DFT results

Formula & Symmetry & Case & lab value & Theory & Remark & Result \\
\hline
ScInNb2O8 & P2, #3 & 1 + 1 superlattice & - & DFT-PBEsol & - & Debye temperature Θ_D from the average sound velocity 508.8 K \\
Ba2MoWO8 & I-4, #82 & 1 + 1 superlattice & - & rSCAN & - & calculated energy gap 4.55 eV \\
orthorhombic copper germanium selenide & - & - & formation enthalpy = -173.9 kJ/mol (298 K, EMF) & PET-OMAD-S (machine-learned potential) & - & ΔE_f -0.23 eV per atom \\
fergusonite yttrium orthoniobate & - & - & a = 7.645, b = 10.999, c = 5.317 Å (structure refinement by Weitzel & Schröcke, on the paper's own axes), density = 5.57 g/cm³ (β-fergusonite, calculated from cell) & hybrid DFT (HSE06) & - & cell parameter a 7.034 Å; b lattice parameter 10.96 Å; unit cell dimension c 5.066 Å; D_calc 5.576 g cm⁻³; mean nearest-neighbour (NN) spacing 1.942 Å; β (conventional cell) 131.4 deg \\
potassium metatantalate & Pm-3m, #221 & - & - & SCAN & doubtful & hole conductivity effective mass (directional harmonic mean) 1.463 m_0 \\
Ti2Ru3BiSb & R3m, #160 & 1 + 1 superlattice & - & MVS & - & effective mass of electrons 0.64 m_0 \\
titanium monosulphide & P-6m2, #187 & - & - & DFT (LDA) & - & density of states within about 0.4 eV of the Fermi energy 0.373 states/eV per atom \\
CuAgP2N4 & P2221 & 2 + 2 superlattice & - & hybrid DFT (HSE06) & - & average distance between Ag and its 4 nearest neighbours 2.301 Å \\
Rb2InCuCl6 & Fm-3m, #225 & - & - & DFT (LDA) & doubtful: it includes the strain energy of another functional's geometry & ΔE_f -1.51 eV per atom \\
ordered Zr0.5Hf0.5Si & Pmn2_1, #31 & - & - & PET-MAD-S 1.6 (machine-learned potential) & - & shear modulus (VRH average) 89.85 GPa; E_Hill 220.4 GPa; max. Γ phonon freq. (computed cell) 401.2 cm-1; ν (Hill average) 0.226; longitudinal sound speed in the polycrystalline material 5.702 km/s; transverse wave speed c_T in a polycrystalline solid 3.391 km/s \\
HfSc2Cu & P4/mmm, #123 & - & - & BEEF-vdW & - & average volume per atom 20.3 Å3/atom \\
Zr2GaC & R3m, #160 & - & - & DFT-PBEsol & - & calculated energy gap 0.00 eV \\